{"formula": "monoclinic InAlF4", "sg": "C2/c", "xc": "DD-RSH-CAM", "calculated bandgap energy [eV]": 4.13}
{"formula": "BeCdSe2", "sg": "Pmc21", "xc": "LAK", "remark": "doubtful: it includes the strain energy of another functional's geometry", "enthalpy of formation [eV atom⁻¹]": -0.77}
{"formula": "orthorhombic GaInAl2N4", "sg": "Amm2", "xc": "r2SCAN", "volume per atom [Å^3/atom]": 11.9}
{"formula": "rhombohedral Ag3Co2", "sg": "R-3m", "xc": "PBEsol", "enthalpy of formation [eV atom⁻¹]": 0.39}
{"formula": "trigonal Zn2CuY3", "sg": "P-3m1", "xc": "PBEsol", "resistivity ρ at 300 K [μΩ cm]": 80.3}
{"formula": "trigonal Zn2Ni2NbTi", "sg": "P-3m1", "case": "uniaxially strained by -1% along [1-100]", "xc": "PET-OMat-S (machine-learned potential)", "remark": "without LO-TO splitting", "ω_max(Γ) [1/cm]": 313}
{"formula": "monoclinic TlRbI2O6", "sg": "Pm", "xc": "r2SCAN", "enthalpy of formation [eV atom⁻¹]": -0.83}
{"formula": "monoclinic ZnZr2N", "sg": "C2/m", "xc": "optPBE-vdW", "volume per atom [Å^3/atom]": 16.4}
{"formula": "tetragonal CaSiN2", "sg": "I-42d", "xc": "PBEsol", "volume per atom [Å^3/atom]": 11.9, "experiment": "CaSiN2 (Pbca): volume 12.11 Å³/atom (150 K, diffraction)"}
{"formula": "hexagonal-diamond Ge", "case": "(0001) plane strained biaxially by +1.6%", "xc": "Tersoff (force field)", "volume per atom [Å^3/atom]": 23.2, "experiment": "unstrained Ge (Fd-3m): volume 22.64 Å³/atom (298 K, diffraction)"}
{"formula": "rhombohedral ZnMgO2", "sg": "R3m", "case": "uniaxially strained by -4.5% along [11-20]", "xc": "r2SCAN", "lattice parameter along the a axis [Å]": 3.247, "c lattice constant [Å]": 15.84, "density [g/cm³]": 4.348, "average nearest-neighbor distance [Å]": 1.957, "shortest bond length from Zn to its first coordination sphere [Å]": 1.969, "first-shell Zn bond distance (max.) [Å]": 1.978}
{"formula": "NbMoCo6", "sg": "P4/mmm", "xc": "PBEsol+DMFT", "maximum long-time d-shell magnetic moment in the paramagnetic phase [μ_B]": 0.549, "highest instantaneous on-site magnetic moment of the d electrons [μ_B]": 1.762, "mass enhancement factor": 1.702}